orthorhombic CuSbS (Pmn2_1)
functional: PET-OMat-S (machine-learned potential)
formation enthalpy: -0.09 eV per atom

rhombohedral Ti3Mo3RhCu (R3)
functional: DFT (PBEsol)
V/N: 14.7 Å^3/atom

tetragonal VTa2 (I4/mmm)
functional: DFT-LDA
DOS within ~0.2 eV of EF: 1.460 states/eV per atom
mean magnitude of the group velocity on the Fermi surface: 4.152 10⁵ m/s

Bi4Al3GaO12 (P-1)
functional: HSE06+BSE
index of refraction at 589 nm (excitons included): 2.663

RbKLi2Se2 (P4mm), +3% biaxial strain in the (110) plane
functional: DFT-LDA
remark: without LO-TO splitting
highest-frequency Γ mode without LO–TO splitting: 364 cm⁻¹

tetragonal MgSO4 (I-4), -1% uniaxial strain along [001]
functional: DFT-LDA
theoretical min. direct gap: 5.505 eV

cubic Ni3SnN (Pm-3m), +3% biaxial strain in the (111) plane
functional: HISS
DOS within ~0.2 eV of EF: 0.335 states/eV per atom
total energy per atom referenced to zero strain: 9.121 meV/atom
half-trace of the in-plane stress tensor (compression negative): 4.664 GPa

orthorhombic AlAsO4 (Cmcm), on the lattice of AlPO4
functional: DD-r2SCANH
theoretical min. direct gap: 7.386 eV

tetragonal NaAg3Cl3Br (P4/mmm)
functional: r2SCAN+D3(BJ)-ATM
harmonic average of the effective mass of holes over crystal directions: 0.586 m_e
largest normal-mode wavenumber at the simulation cell's Brillouin-zone center: 213.2 cm⁻¹
ΔE_mix vs. Pm-3m Na4Cl3Br and Pm-3m Ag4Cl3Br: 3.598 meV/atom

rhombohedral ordered Cd0.8Zn0.2Se0.2Te0.8 (R3m)
functional: DFT (PBEsol)
formation enthalpy: -0.41 eV per atom

SiGe (C2/m), at 2 GPa
functional: r2SCAN meta-GGA
V/N: 20.9 Å^3/atom

Ni6SnSb (P-6m2)
functional: RPA@r2SCAN
formation enthalpy: -0.16 eV per atom

tetragonal LaRhAsF (P4/nmm)
functional: DFT (PBEsol)
theoretical bandgap: 0.00 eV

tetragonal KLi2PS4 (I-42m), on the lattice of KLi2AsS4
functional: DD-RSH-CAM
theoretical bandgap: 4.76 eV

orthorhombic VSi2 (Fddd), -1.5% biaxial strain in the (100) plane
functional: HSE06 hybrid DFT
V/N: 12.1 Å^3/atom
observed: unstrained VSi2 (P6422): volume = 12.82 Å³/atom (diffraction)

BaSrPdAg (F-43m)
functional: PET-OMat-S (machine-learned potential)
remark: without LO-TO splitting
highest-frequency Γ mode without LO–TO splitting: 109 cm⁻¹

monoclinic YP5 (P2_1/m), +0.8% uniaxial strain along [010]
functional: HSE06 hybrid DFT
theoretical bandgap: 0.70 eV

orthorhombic ScCN2F (Cmcm)
functional: DFT-LDA
V/N: 9.7 Å^3/atom

orthorhombic Y2NiAg (Amm2)
functional: DFT (PBEsol)
V/N: 21.6 Å^3/atom

hexagonal GdHAt2 (P6_3/mmc)
functional: rVV10+SOC
net magnetic moment μ: 1.74 Bohr magnetons per atom

tetragonal MgHfZn (P4/nmm)
functional: DFT (PBEsol)
V/N: 18.8 Å^3/atom

tetragonal HfNiGe2 (P4/nmm)
functional: HSE06 hybrid DFT
formation enthalpy: -0.54 eV per atom

triclinic ordered AuIn0.5Al0.5SSe (P1)
functional: r2SCAN meta-GGA
remark: doubtful
harmonic average of the effective mass of holes over crystal directions: 0.808 m_e

monoclinic ordered In0.25Ga0.75N (Cm)
functional: AK13
theoretical bandgap: 1.76 eV
observed: In0.25Ga0.75N (alloy, P63mc): band gap = 2.55 eV (film, 105 nm, 295 K, optical transmission)